LiH (lithium hydride) [Fm-3m], -1.5% uniaxial strain parallel to [110] | GGA-PBE | volume 7.9 Å³/atom; vs experiment: unstrained LiH (Fm-3m): volume = 8.16 Å³/atom (diffraction)
CrRe [Pm-3m], under an applied pressure of 16 GPa | revPBE+SOC | computed band gap 0.00 eV
LiCoOSe [R3m], under an applied pressure of 1.5 GPa | PET-OMat-S (machine-learned potential) | lowest optical phonon at the zone centre (negative if imaginary) 179.9 cm⁻¹
BN (boron nitride) [P6_3/mmc], +2% (0001) biaxial strain, out-of-plane dimension fixed | GFN1-xTB (tight binding) | lowest optical phonon at the zone centre (negative if imaginary) 20.10 cm⁻¹
In2GaAlSb4 [Cm] | r²SCAN | volume 32.1 Å³/atom
Ga2Al2GeO8 [C2/m], +2.4% uniaxial strain parallel to [001] | GGA-PBE | mean electron mass 0.31 m_e
Cd8S2Se5Te [Pm] | GGA-PBE | density of states within about 0.4 eV of the Fermi level 0.139 states/eV per atom
FeNiHg4 [P6_222] | GGA-PBE | volume 19.5 Å³/atom
Sc2GaAlO6 [P-6m2], -0.75% uniaxial strain parallel to [1-100] | r²SCAN | volume 10.6 Å³/atom
MnFeCo3Ni3 [P4mm], +1% uniaxial strain along [110] | GGA-PBEsol | mean transverse strain -0.254 %
MnPdPtNi [Pmmm] | LDA (remark: doubtful: it includes the strain energy of another functional's geometry) | energy of formation -0.07 eV/atom
CdHgSeTe [R3m], at 2 GPa | CHGNet 0.3.0 (machine-learned potential) (remark: doubtful: it relaxed to a cell whose proportions differ from the given one's by over 8%) | volume 31.4 Å³/atom
HfTiS4 [P-3m1] | optB88-vdW | volume 20.9 Å³/atom
In2GaAlO6 [P-6m2] | GGA-PBE | static permittivity 11.9
TaWMo2 [P2/m], +2% (001) biaxial strain, out-of-plane dimension fixed | GGA-PBE | computed band gap 0.00 eV
TaGeC2 [P3m1] | GGA-PBE | density of states within about 0.4 eV of the Fermi level 0.189 states/eV per atom
TaWSe4 [P-3m1], +0.5% (0001) biaxial strain | r2SCAN+D3(BJ) | computed band gap 0.00 eV
GeS (germanium monosulfide) [F-43m] | rev-vdW-DF2 | volume 27.8 Å³/atom; vs experiment: GeS (Pnma): volume = 20.54 Å³/atom (diffraction)
HfCoNi2Si4 [Pm], under an applied pressure of 5 GPa | GGA-PBEsol | longest distance from Si to its first shell of neighbours 2.798 Å | change in volume -3.056 %
WMoSi4 [Cmme], -1% (010) biaxial strain | rVV10 | density of states within about 0.4 eV of the Fermi level 0.126 states/eV per atom
W2TeO9 [Cm] | HSEsol (remark: doubtful: it includes the strain energy of another functional's geometry) | energy relative to the Cmmm order -16.26 meV/atom
MoReS4 [P-6m2] | rev-vdW-DF2 | density of states within about 0.2 eV of the Fermi level 0.617 states/eV per atom | spin polarisation near the Fermi level 21.48 % | largest spin moment on one atom 0.397 μB
BaCd2P2 [P-3m1], -2.4% (0001) biaxial strain | GGA-PBE (remark: without LO-TO splitting) | top optical phonon 249 cm-1; vs experiment: unstrained BaCd2P2 (P-3m1): highest zone-centre phonon = 262 cm⁻¹ (powder, Raman)
Ni2AlSb [Pmn21] | LDA | density of states within about 0.2 eV of the Fermi level 0.370 states/eV per atom
Co3NiSi8 [Cmmm], +0.5% (001) biaxial strain | LDA | density of states within about 0.4 eV of the Fermi level 0.266 states/eV per atom | energy relative to the unstrained cell 0.562 meV/atom | mean in-plane stress, positive in tension 1.671 GPa
Eu2AgCuP2 [P-6m2] | MACE-MPA-0 (machine-learned potential) | energy of formation -0.81 eV/atom
GeBi2Te4 [I-4m2] | GGA-PBE | volume 34.1 Å³/atom; vs experiment: GeBi2Te4 (R-3m): volume = 29.61 Å³/atom (diffraction)
Sb2Se2Te, atomically thin sheet, both in-plane lattice constants changed by +0.8% | GLLB-SC | mean electron mass 0.14 m_e
Na2MgSn [P6_3/mmc], under uniaxial strain of +2% in the [0001] direction, other dimensions fixed | MACE-MPA-0+D3(BJ) (machine-learned potential) | lowest optical phonon at the zone centre (negative if imaginary) 51.34 cm⁻¹
AlB5Sb6 [P-62m] | rVV10 | volume 25.7 Å³/atom
AuIn2 [R3m], +1.5% uniaxial strain along [0001], other dimensions held | GGA-PBE | density of states within about 0.2 eV of the Fermi level 0.444 states/eV per atom | mean Fermi velocity 10.44 10⁵ m/s | energy relative to the unstrained cell 1.295 meV/atom | uniaxial stress, positive in tension 1.023 GPa
TiSi2O6 [C2] | GGA-PBEsol | energy of formation -2.91 eV/atom